[MACE-MPA-0 (machine-learned potential)] BaNi2AsSb (I4mm): atomic volume = 22.0 Å3/atom
[rev-vdW-DF2] Mo3WSe4Te4 (Pm), (001)-plane biaxial strain: +1.5%: atomic volume = 23.5 Å3/atom
[DFT (LDA)] c-silicon: atomic volume = 19.9 Å3/atom; vs measured: volume = 20.02 Å³/atom (298 K, diffraction)
[BLYP] SnTi2Pb3O9 (Cm): atomic volume = 15.6 Å3/atom
[DFT (r2SCAN)] ScCu3Se3 (R-3), at 10 GPa: atomic volume = 16.6 Å3/atom
[DFT (PBE)] HgCd3S4 (P3m1): atomic volume = 26.3 Å3/atom
[MACE-MPA-0 (machine-learned potential)] NbHfSr2O6 (P4/mmm): atomic volume = 13.9 Å3/atom
[PET-OMat-S (machine-learned potential)] Ag2In (P63/mmc): atomic volume = 19.8 Å3/atom
[PET-OMAD-S (machine-learned potential)] cuprite-type silver oxide: atomic volume = 17.4 Å3/atom; vs measured: volume = 17.98 Å³/atom (diffraction)
[PET-MAD-S 1.6 (machine-learned potential)] Pd2BaCSe (P4mm): atomic volume = 19.9 Å3/atom
[EAM (force field)] L12 Cu3Pt: atomic volume = 11.8 Å3/atom
[PET-OMat-S (machine-learned potential)] HfZrVN3 (P3m1): atomic volume = 11.0 Å3/atom